Task: estimate the r2SCAN result for Ni<sub>14</sub>FeSi in No. 123.
Answer: volume 11 Å³/atom

Task: estimate the r2SCAN result for IrRh<sub>2</sub>V in No. 40.
Answer: volume 14 Å³/atom

Task: estimate the r2SCAN result for Ga<sub>2</sub>IrSc<sub>3</sub> in No. 123.
Answer: volume 18 Å³/atom

Q: What does r2SCAN give for Co<sub>4</sub>NbTi in No. 216?
A: The volume is 13 Å³/atom.

Measurements on C6H10ClNO (C2/c) find a volume of 9.79 Å³/atom (293 K, diffraction).
Task: estimate the r2SCAN+rVV10 result for C6H10ClNO in C2/c.
Answer: volume 9 Å³/atom

Task: estimate the r2SCAN result for UCs<sub>2</sub>F<sub>8</sub> in No. 44.
Answer: volume 20 Å³/atom

Q: What does r2SCAN+rVV10 give for HgAgKCl<sub>4</sub> in No. 11?
A: The volume is 26 Å³/atom.

Task: estimate the r2SCAN result for Pt<sub>3</sub>Co<sub>2</sub>La<sub>8</sub> in No. 12.
Answer: volume 31 Å³/atom